First-principles data

orthorhombic Mo2ZrN (Cmmm, orthorhombic) was studied in HSE, where its calculated energy band gap equals 0.00 eV.

ZrTiPbS2 (Cmcm) was studied in GGA-PBEsol, where its lowest q = 0 optical phonon frequency ν_opt (minus sign if imaginary) equals -106.9 cm^-1.

Within PET-OMAD-S (machine-learned potential), tetragonal magnesium gallium selenide (P-42m, tetragonal) (remark: without LO-TO splitting) is found to have a highest Γ-point phonon frequency of 298 cm^-1.

rhombohedral Ba3Sc4O9 (R-3, rhombohedral) was studied in HSE (remark: without LO-TO splitting), where its highest Γ-point phonon frequency equals 729 cm^-1.

Within rVV10, SnSb2S2Te2 (R3m) (+2.4% uniaxial strain along [1-100], other dimensions held) is found to have an elastic strain energy of 3.362 meV per atom and a uniaxial stress (tension positive) of 1.299 GPa.

Within GGA-PBEsol, trigonal La2CF2 (P-3m1, trigonal) is found to have an enthalpy of formation of -2.32 eV per atom.

cubic K2NaIrH6 (Fm-3m, cubic) (+1.6% equibiaxial strain in (110)) was studied in r²SCAN, where its elastic strain energy equals 1.454 meV per atom and its average of the two in-plane principal stresses (tension taken as positive) equals 1.095 GPa.

Within r²SCAN, tetragonal BaFe2PAs (I4mm, tetragonal) (-1.5% [100] uniaxial strain) is found to have an atomic volume of 18.5 A^3/atom.

SrCaSn2O6 (Imm2) was studied in r²SCAN+D3(BJ) (remark: without LO-TO splitting), where its highest Γ-point phonon frequency equals 768 cm^-1.

cubic Sr3AsBr3 (Pm-3m, cubic) was studied in HISS (remark: without LO-TO splitting), where its highest Γ-point phonon frequency equals 153 cm^-1.

Within GGA-PBEsol, cubic Na8SeO3 (Pm-3m, cubic) is found to have a density ρ of 2.538 g/cc, an average nearest-neighbour interatomic distance of 2.515 Å, a cell length a of 5.881 Å, an avg. distance from O to its 8 NNs of 2.498 Å and an avg. distance from Se to its 8 NNs of 2.704 Å.

RuGe2 (C2/m) (-1% uniaxial strain along [100]) was studied in r²SCAN, where its cell length a equals 8.909 Å, its lattice parameter b equals 3.100 Å, its c equals 7.675 Å, its density ρ equals 8.803 g/cc, its average nearest-neighbour interatomic distance equals 2.481 Å and its shortest Ge–neighbor distance in the first coordination shell equals 2.399 Å.

monoclinic Ba2Bi2O2S3 (C2/m, monoclinic) was studied in optB88-vdW, where its conduction-band effective mass equals 0.45 m0.

Within MACE-MPA-0 (machine-learned potential), orthorhombic W5Pt (Cmmm, orthorhombic) is found to have a B_0 of 271 GPa.

Within PET-OMAD-S (machine-learned potential), Hg3STe2 (Cmc21) is found to have an enthalpy of formation of -0.15 eV per atom.

Within rMS-RPBEl, antiperovskite La3InN is found to have a N(E) within ~0.4 eV of E_F of 0.516 states/eV per atom.

Within r²SCAN, orthorhombic LaCuO3 (Ama2, orthorhombic) (remark: without LO-TO splitting) is found to have a highest Γ-point phonon frequency of 663 cm^-1.

Experiment gives PdGe (Pnma) a volume of 15.75 Å³/atom (diffraction). cubic palladium monogermanide (P213, cubic) was studied in r²SCAN, where its atomic volume equals 15.7 A^3/atom.

Within optPBE-vdW, Si (Ia-3) (+1.5% biaxial strain in the (110) plane) (remark: doubtful: differences from other cells or methods may come from unequal k-meshes, smearings or other settings) is found to have a lowest q = 0 optical phonon frequency ν_opt (minus sign if imaginary) of 167.3 cm^-1.

rhombohedral Mg2SSe (R-3m, rhombohedral) was studied in PET-OMAD-S (machine-learned potential), where its lattice thermal conductivity (κ_xx + κ_yy + κ_zz)/3 at 300 K equals 5.202 W/(m·K), its κ_ph(300 K) perpendicular to the c axis equals 5.078 W/(m·K), its lattice contribution to the c-axis thermal conductivity at 300 K equals 5.451 W/(m·K) and its isotopically pure lattice thermal conductivity κ_pure at 300 K, averaged over x, y and z equals 5.344 W/(m·K).

In4SSe (C2/m) (-1% biaxial strain in the (001) plane) was studied in GGA-PBEsol, where its atomic volume equals 25.2 A^3/atom.

Experimentally, unstrained Zn2V2O7 (C2/c) has a static permittivity of 9.67 (polycrystal, microwave dielectric measurement). Within GGA-PBEsol, α-zinc pyrovanadate (-1.5% uniaxial deformation along [001], cell otherwise fixed) is found to have a total (electronic + ionic) dielectric constant of 9.8.

Within r²SCAN+D3(BJ), orthorhombic LiH2I (Pmmn, orthorhombic) (remark: doubtful) is found to have a directional harmonic mean hole mass ⟨1/m_h*⟩⁻¹ of 0.761 m0.

Within GGA-PBEsol, trigonal Pd2In2Sn (P-3m1, trigonal) is found to have a ρ(300 K) of 12.0 μΩ·cm.